| compound | symmetry | case | functional | remark | theoretical band-gap energy [eV] | experiment |
|---|---|---|---|---|---|---|
| Hf2TiS3Se3 | R3 | - | DD-PBE0+SOC | - | 0.54 | - |
| ZrO₂ | Pnma, #62 | - | AM05 | - | 4.11 | ZrO2 (phase not stated): band gap = 5.6 eV (nominal reported gap) |
| SrRu2O6 | P-31m | -4.5% biaxial strain in the (0001) plane, other dimensions held | PBE0 | doubtful | 0.86 | unstrained SrRu2O6 (P-31m): band gap = 0.4 eV (single crystal, 10 K, Ru L3 RIXS) |
| CdBeSe₂ | P4̄m2, #115 | - | B3PW91 | - | 2.82 | - |
| ordered Mg₀.₂₅Zn₁.₇₅SO | Cm, #8 | - | r2SCAN+D4 | - | 1.62 | - |
| NiPdIn₂ | P4/mmm, #123 | +4.5% shear, axes [001] and [100] | HSEsol | - | 0.00 | - |
| ordered Sn₀.₁₂₅Si₀.₈₇₅ | P3m1, #156 | +3.6% biaxial strain in (0001), no Poisson relaxation | HSE06 | doubtful | 0.26 | - |
| IrRh4Al5 | P4/m | - | HSE06 | - | 0.00 | - |